According to HSE06+SOC, holes in La(H2PO2)3 (P-1) has a S (900 K, doping 1e+18 cm⁻³) of 728 uV/K, a S (900 K, doping 1e+19 cm⁻³) of 530 uV/K, a S (900 K, doping 1e+20 cm⁻³) of 331 uV/K and a S (900 K, doping 1e+21 cm⁻³) of 132 uV/K. According to r²SCAN+SOC, electrons in enargite-type Cu3PSe4 (remark: The undoped crystal's own electrons and holes change the coefficient by 10 μV/K or more up to 10¹⁸ per cm³ at 600 K and up to 10¹⁹ at 900 K, and the second set's often at heavier doping and lower temperature too. Those values hang on the gap, and on giving electrons and holes the same relaxation time. r2SCAN usually makes a gap too narrow. HSE06 gives these bands a gap of 1.02 eV) has a maximum PF/τ at 300 K with a Seebeck coefficient of at least 100 μV/K in magnitude of 6.3 ×10¹⁰ W/(m K² s). At the r²SCAN+SOC level, electrons in Ba3CdTa2O9 (P-3m1) shows a S (300 K, doping 1e+18 cm⁻³) of -536 uV/K, a S (300 K, doping 1e+19 cm⁻³) of -340 uV/K, a S (300 K, doping 1e+20 cm⁻³) of -166 uV/K and a S (300 K, doping 1e+21 cm⁻³) of -83 uV/K. At the r²SCAN level, Ba4Ir3O10 (P2_1/c) shows an average volume per atom of 15.0 Å³ per atom. Experimentally, it has a volume of 15.01 Å³/atom (diffraction). According to r²SCAN+U, FeSbO4 (Cmmm) (600 K) has a cubic anharmonicity of the forces at classical thermal amplitudes as a percentage of the harmonic term of 19, a 4ph percentage of the scattering rate of heat-carrying modes of 8 and a tunnelling contribution as a percentage of thermal conductivity of 3. At the r²SCAN+SOC level, Ni2W(CN)8 (I4/mcm) (remark: The undoped crystal's own electrons and holes change the coefficient by 10 μV/K or more up to 10¹⁸ per cm³ at 900 K, and the second set's often at heavier doping and lower temperature too. Those values hang on the gap, and on giving electrons and holes the same relaxation time. r2SCAN usually makes a gap too narrow) shows a thermoelectric power of the undoped crystal at 600 K of 373 uV/K and a thermoelectric power of the undoped crystal at 900 K of 270 uV/K. According to HSE06+SOC, electrons in Ba3SiS5 (I4/mcm) has a S (600 K, doping 1e+18 cm⁻³) of -637 uV/K, a S (600 K, doping 1e+19 cm⁻³) of -440 uV/K, a S (600 K, doping 1e+20 cm⁻³) of -250 uV/K and a S (600 K, doping 1e+21 cm⁻³) of -100 uV/K. According to r²SCAN+U+rVV10, NiMn2O8 (P-3) has a vibrational free energy at 50 K of 80 meV atom⁻¹, a vibrational free energy at 100 K of 78 meV atom⁻¹, a vibrational free energy at 200 K of 68 meV atom⁻¹, a vibrational free energy at 298 K of 51 meV atom⁻¹, a vibrational free energy at 600 K of -33 meV atom⁻¹ and a vibrational free energy at 1000 K of -198 meV atom⁻¹.